DFT results

Calculations on Zn3Mg3S2Se4 [Cm, monoclinic] (uniaxial [010] strain of +2%) with PBEsol yield a mean atomic volume of 23.2 Å3/atom.

Calculations on AlGaNAs [P-4m2, tetragonal] with r2SCAN yield a mean atomic volume of 16.0 Å3/atom.

With SevenNet-l3i5 (machine-learned potential), we obtain for GaLaOTe2 [Pca21, orthorhombic] a mean atomic volume of 26.2 Å3/atom.

Calculations on GaCuAg [P-6m2, hexagonal] with HSE06 yield a mean atomic volume of 15.2 Å3/atom.

Calculations on HgCd3STe3 [P3m1, trigonal] (uniaxial [11-20] strain of -1.5%) with Stillinger-Weber (force field) yield a mean atomic volume of 31.2 Å3/atom.

With MACE-MPA-0 (machine-learned potential), we obtain for Ca6Se3Te2S [C2/m, monoclinic] a mean atomic volume of 28.1 Å3/atom.

With HSEsol, we obtain for Al4Ag [R-3m, rhombohedral] (uniaxial [11-20] strain of -1%) a mean atomic volume of 16.1 Å3/atom.

With HSE06, we obtain for Ta5Mo [Cmmm] a mean atomic volume of 17.6 Å3/atom.

With PBEsol, we obtain for VHfSi2O7 [C2, monoclinic] a mean atomic volume of 11.5 Å3/atom.

Calculations on W6TiHf [Cmmm, orthorhombic] with HSE06 yield a mean atomic volume of 16.2 Å3/atom.

With HSE06, we obtain for Al3Cu3SiSe8 [P-4, tetragonal] a mean atomic volume of 22.6 Å3/atom.

Calculations on LuRb3Cl6 [R-3, rhombohedral] with PBEsol yield a mean atomic volume of 33.8 Å3/atom.

As measured, unstrained Mg2PN3 (Cmc21) has a volume of 10.87 Å³/atom (diffraction). Calculations on wurtzite-derived Mg2PN3 (uniaxial [001] strain of -0.5%) with BLYP yield a mean atomic volume of 11.2 Å3/atom.

With r2SCAN, we obtain for Ga4InAs5 [I-4, tetragonal] a mean atomic volume of 23.8 Å3/atom.

Calculations on NiNbGe [P63mc, hexagonal] with PBEsol yield a mean atomic volume of 14.1 Å3/atom.

With SCAN, we obtain for Ti3AlC [Pm-3m] (+2.25% uniaxial strain along [110]) a mean atomic volume of 14.6 Å3/atom.

Calculations on Be2SiGeP3Sb [P1, triclinic] with PBEsol yield a mean atomic volume of 18.6 Å3/atom.

Calculations on Zn3Ge3P3SbAs2 [Cm, monoclinic] with HSE06 yield a mean atomic volume of 22.5 Å3/atom.

With WC, we obtain for HfYB4 [P6/mmm, hexagonal] ((2,2) superlattice) a mean atomic volume of 10.7 Å3/atom.

With PET-OMat-S (machine-learned potential), we obtain for CeFeGe3 [I4mm] (at 7.5 GPa) a mean atomic volume of 17.2 Å3/atom.

When unstrained SiC (P63mc) is measured, the volume is 10.34 Å³/atom (diffraction). With PBEsol, we obtain for 2H-silicon carbide (under biaxial strain of +2.4% in the (11-20) plane) a mean atomic volume of 10.8 Å3/atom.

Calculations on Lu3N2 [P-3m1, trigonal] with HSEsol+SOC yield a mean atomic volume of 16.2 Å3/atom.

With HSE06, we obtain for Mo3Nb6Zr2Hf [Cmmm, orthorhombic] a mean atomic volume of 18.4 Å3/atom.

Calculations on AlAu2BSe4 [I-4, tetragonal] with r2SCAN yield a mean atomic volume of 21.5 Å3/atom.

With GAM, we obtain for Ti2Ru [I4/mmm, tetragonal] a mean atomic volume of 15.3 Å3/atom.

Calculations on Be2SrBa3As4 [Cm, monoclinic] with HSE06 yield a mean atomic volume of 29.5 Å3/atom.

Measurements on unstrained ZrN (Fm-3m) find a volume of 11.99 Å³/atom (diffraction). Calculations on rock-salt ZrN [Fm-3m] (+3% uniaxial strain along [111]) with LDA yield a mean atomic volume of 11.7 Å3/atom.

Calculations on PdBaO3 [P63mc, hexagonal] (uniaxial [11-20] strain of +2.4%) with PBEsol yield a mean atomic volume of 15.0 Å3/atom.

With PBEsol, we obtain for Li6SbAs [P4/mmm, tetragonal] a mean atomic volume of 15.6 Å3/atom.

Calculations on CuGeSb [P213, cubic] with BEEF-vdW yield a mean atomic volume of 20.7 Å3/atom.

Calculations on CaSrBaB2O6 [Cm, monoclinic] with r2SCAN+D4 yield a mean atomic volume of 13.1 Å3/atom.

Experiment gives LaNbO4 (C2/c) a volume of 13.95 Å³/atom (diffraction). Calculations on lanthanum niobate [Cmc21, orthorhombic] with HSE06 yield a mean atomic volume of 13.6 Å3/atom.